First-principles data

We ran PBEsol on the (001) surface of C54 TiGe2 (Fddd) (8.8 Å film) and found that its E_vac − EF is 3.99 eV.
When a (100) slab of vanadium dioxide(R) (11.4 Å film) is calculated with PBEsol (remark: doubtful), the E_vac − EF is 5.78 eV. When VO2 (P21/c) is measured, the work function is 4.81 eV.
We ran optB88-vdW on a sheet of 4H-NbSe2 (P-6m2) (3 layers) and found that its E_vac − EF is 5.82 eV. As measured, NbSe2 (P63/mmc) has a work function of 5.9 eV.
We ran PBEsol on the distrontium cuprate(001) surface (Immm) (19.1 Å film) and found that its E_vac − EF is 2.26 eV.
When a thin film exposing the (100) face of Fe4Ni (about 12 Å thick ({211} on the underlying cubic axes)) is calculated with PBE+rVV10L, the E_vac − EF is 4.24 eV.
When the (11-20) surface of hcp Zn (P63/mmc) (9.2 Å film) is calculated with PBE, the E_vac − EF is 4.20 eV. Experiment gives Zn (P63/mmc) a work function of 4.2 eV (photoelectric emission).
We ran LDA on the (001) surface of Ni (Fm-3m) (10.6 Å film) and found that its E_vac − EF is 4.98 eV. When the (001) surface of Ni (Fm-3m) is measured, the work function is 5.22 eV ((001) face).
When the MnP-type palladium monosilicide(001) surface (9.1 Å film) is calculated with PBEsol, the E_vac − EF is 4.74 eV.
We ran PBE on the Si6Ta2W(001) surface (C222) (13.0 Å film) and found that its E_vac − EF is 4.09 eV.
When a (110) film of RuNi (about 9 Å thick ({100} on the underlying cubic axes), with Fe for the outermost Ru) is calculated with PW91, the E_vac − EF is 4.04 eV.
When the fcc lithium(001) surface (17.2 Å film) is calculated with LDA, the E_vac − EF is 2.60 eV. Experiment gives Li (phase not stated) a work function of 2.9 eV (polycrystal, not well substantiated, field emission).
When the Si2TiZr(010) surface (Pmc21) (10.3 Å film) is calculated with PBEsol, the E_vac − EF is 3.80 eV.
When a sheet of TiSn2Se6 (C2/m) (1 layer) is calculated with r2SCAN, the E_vac − EF is 5.80 eV.
When the (001) surface of SrSi2 (P4132) (6.6 Å film) is calculated with AM05, the E_vac − EF is 2.98 eV.
We ran r2SCAN on a Br_Se center in a sheet of S3SeTaW (25% Br) (remark: doubtful) and found that its E_vac − EF is 5.46 eV.
We ran optB88-vdW on the Ga2Ta3(100) surface (P4/mbm) (10.2 Å film) and found that its E_vac − EF is 4.21 eV.
When the BiCuInZr(100) surface (P4/nmm) (6.3 Å film) is calculated with optB88-vdW, the E_vac − EF is 3.96 eV.
When the GePt2Si(100) surface (Pmn21) (7.3 Å film) is calculated with PBE, the E_vac − EF is 4.74 eV.
We ran PBEsol on a thin film exposing the (001) face of CoRuSi2 (about 9 Å thick, with Pt for the outermost Ru) and found that its E_vac − EF is 4.87 eV.
We ran LDA on the AuGaLi2(110) surface (F-43m) (6.5 Å film) and found that its E_vac − EF is 3.68 eV.
When the Mo2Ni2W(100) surface (C2/m) (11.9 Å film) is calculated with PBE, the E_vac − EF is 4.24 eV.
When the fluorite-type cobalt disilicide(111) surface (15.3 Å film) is calculated with PBE, the E_vac − EF is 5.08 eV. In experiments on CoSi2 (Fm-3m), the work function is 4.55 eV (polycrystal).
When the CoCuSi2(100) surface (Pmn21) (10.2 Å film) is calculated with rSCAN, the E_vac − EF is 4.71 eV.
We ran r2SCAN on the (100) surface of alpha-TiO (C2/m) (9.7 Å film) and found that its E_vac − EF is 2.62 eV. Measurements on TiO (phase not stated) find a work function of 4.7 eV (photoemission spectroscopy).